Computed values

[GW (G0W0@PBE)] 3C-carborundum (F-43m, cubic): computed band gap = 2.22 eV; vs measured: band gap = 2.2 eV (3C, bulk)
[DFT (PBE)] EuMnO2 (R-3m, rhombohedral), -1% biaxial strain in the (0001) plane (remark: not the ground state): strain normal to the (0001) plane = 0.916 %
[DFT (LDA)] YAl2P (P6222): computed band gap = 0.00 eV
[DFT (LDA)] O9Pb2SnTi3 (P4/mmm, tetragonal): hole mass (harmonic mean over directions) = 0.384 m_e
[DFT (r2SCAN)] PtNiGe2 (P21/c), -3.6% uniaxial strain along [001]: volume = 14.7 Å³/atom
[hybrid DFT (HSE06)] HfSSe (C2/m, monoclinic): computed band gap = 1.09 eV
[DFT (r2SCAN)] Al2B2MnV (Amm2, orthorhombic), +2% biaxial strain in the (001) plane: density of states within about 0.2 eV of the Fermi level = 0.307 states/eV per atom, spin polarisation near the Fermi level = -29.53 %, largest spin moment on one atom = 2.040 μB
[LAK] Hf2CSi (Pmmn): density of states within about 0.2 eV of the Fermi level = 0.202 states/eV per atom
[DFT (PBE)] CaF2-type nickel disilicide, +2.4% biaxial strain in the (001) plane, other dimensions held (remark: without LO-TO splitting): top optical phonon = 300 cm-1
[PET-OMat-S (machine-learned potential)] Co2Cu2N (P4/mmm, tetragonal): energy of formation = 0.36 eV/atom
[DFT (PBEsol)] CuIn2Pd3Sn2 (Pmm2, orthorhombic): volume = 18.3 Å³/atom
[DFT (PBEsol)] InN3Y2 (I4/mmm, tetragonal): density = 6.712 g/cm³, mean distance to the nearest neighbour = 2.359 Å, lattice constant a = 3.404 Å, lattice constant c = 14.29 Å, mean distance from the Y site to its 6 nearest neighbours = 2.398 Å
[PBE+U] Gd2Zn6Si3 (P-62m): energy of formation = -0.37 eV/atom
[DFT (PBEsol)] C3Hf2N3Zr4 (Cm, monoclinic): energy of formation = -1.49 eV/atom
[PBEsol+U] GeHf2O8Ti (P-4m2, tetragonal): computed band gap = 1.22 eV
[SevenNet-l3i5 (machine-learned potential)] Si3V (Pm-3n, cubic): energy of formation = -0.15 eV/atom
[r2SCAN+D3(BJ)] CdO2Sn (P21/m, monoclinic): volume = 16.8 Å³/atom
[DFT (LDA)] NbS2Se2W (P-6m2, hexagonal), at 1.5 GPa: density of states within about 0.2 eV of the Fermi level = 0.484 states/eV per atom
[MACE-MPA-0 (machine-learned potential)] C2Nb2TaW (P3m1, trigonal), -3% biaxial strain in the (0001) plane: energy relative to the unstrained cell = 41.20 meV/atom, mean in-plane stress, positive in tension = -17.12 GPa
[r2SCAN+rVV10] MgCdTe2 (P-4m2): volume = 34.0 Å³/atom
[DFT (PBEsol)] CaIn2P2 (P63/mmc): lowest optical phonon at the zone centre (negative if imaginary) = 35.23 cm⁻¹
[DFT (PBE)] O4TiV (Cmmm, orthorhombic): net moment = 0.17 μB/atom
[DFT (PBE)] W2Mo (Fmmm): density of states within about 0.2 eV of the Fermi level = 0.518 states/eV per atom, mean Fermi velocity = 7.227 10⁵ m/s
[DFT (PBEsol)] Mn2Ta Laves phase, -2% biaxial strain in the (10-10) plane: volume = 12.4 Å³/atom; vs measured: unstrained Mn2Ta (P63/mmc): volume = 13.26 Å³/atom (diffraction)